At the r2SCAN+rVV10 level, Pb7SnTe8 (P-1) shows a volume of 33.9 Å³ per atom.
At the r2SCAN meta-GGA level, PbBO3 (R-3) shows a net moment of 0.00 μB per atom.
According to HSE06 hybrid DFT, Al3RhO6 (R3) has a calculated band gap of 4.40 eV.
At the r2SCAN+rVV10 level, Tl2HoInS4 (R-3m) (remark: 4f moments left out) shows a net moment of 0.00 μB per atom.
When ErSb (Fm-3m) is measured, the formation enthalpy is -226.7 kJ/mol, or -1.175 eV/atom (EMF). At the r2SCAN meta-GGA level, NaCl-type erbium monoantimonide shows an energy of formation of -1.34 eV per atom.
In experiments on ZnS (phase not stated), the density is 4.06 g/cm³ (298 K). In experiments on ZnS (zincblende, F-43m), the band gap is 3.8 eV (direct). According to HSE06+D3, 15R-zinc(II) sulfide has a calculated least direct gap of 3.51 eV, a density of 4.20 g/cm³ and an energy above competing phases of -539 meV/atom.
According to HSE06 hybrid DFT, Te20O41 (P1) has a calculated least direct gap of 4.10 eV.
According to r2SCAN+rVV10, the (201) surface plane of PtRuP8F24 (Cmm2) has a surface energy of 0.11 J/m².
According to r2SCAN meta-GGA, the (001) surface plane of ScHf3O6 (Cmm2) has a surface energy of 1.43 J/m².
At the r2SCAN meta-GGA level, Co6Ni5Te2 (P4mm) (remark: the magnetic order is undecided) shows a largest atomic moment of 2.08 μB, a magnetisation of 0.93 T, a size of the spin polarisation at Fermi level of 37 % and a lead of parallel spins over the best other order of 1 meV per magnetic atom.
According to r2SCAN meta-GGA, Ta3C2S2 (P-3m1) has an energy of formation of -0.90 eV per atom.
According to r2SCAN+rVV10, FrPaS3 (Pm-3m) has a volume of 29.5 Å³ per atom.
According to r2SCAN meta-GGA, the (212) surface plane of WRu2Ir (P4/mmm) has a surface energy of 3.10 J/m².
According to r2SCAN meta-GGA, zirconium monogermanide (Fm-3m) has a volume of 20.5 Å³ per atom.
At the r2SCAN meta-GGA level, Cu11Hg6ZnSn5BTe24 (P1) shows a density of 6.59 g/cm³, an energy above competing phases of 27 meV/atom, a cohesive energy of 2.75 eV/atom and a states at Fermi level of 0.01 per eV per atom.
At the HSE06 hybrid DFT level, RbGaSe2 (C2/c) shows a calculated band gap of 2.84 eV.
According to r2SCAN meta-GGA, BaLaPd2 (Pmmn) has a shear modulus of 14 GPa and a Young's modulus of 37 GPa.
At the r2SCAN+rVV10 level, the (11-20) surface plane of Li2PbTeO6 (R3) shows a semilocal ionisation energy of 8.30 eV and a semilocal electron affinity of 6.64 eV.
At the r2SCAN meta-GGA level, the (0001) surface plane of Li7AgCo8C32O32 (R3m) (treated as non-magnetic) shows a surface energy of 0.15 J/m².
At the r2SCAN+rVV10 level, KCuIn2S4 (I-42m) shows a net moment of 0.00 μB per atom.
According to r2SCAN meta-GGA, Sc2GaTe (P21/m) has a volume of 22.5 Å³ per atom.
At the r2SCAN meta-GGA level, the (111) surface of Sr2CuVO6 (Fm-3m) shows a surface energy of 1.12 J/m².
Measurements on SiC (24-layer polytype, R3m) find a volume of 10.37 Å³/atom (diffraction). According to r2SCAN meta-GGA, carborundum (P3m1) has a volume of 10.5 Å³ per atom.
As measured, NbB (orthorhombic, Cmcm) has a density of 7.6 g/cm³ (calculated from the unit cell). According to r2SCAN meta-GGA, niobium monoboride (Cmcm) has a density of 7.46 g/cm³, a cohesive energy of 7.08 eV/atom and a states at Fermi level of 0.22 per eV per atom.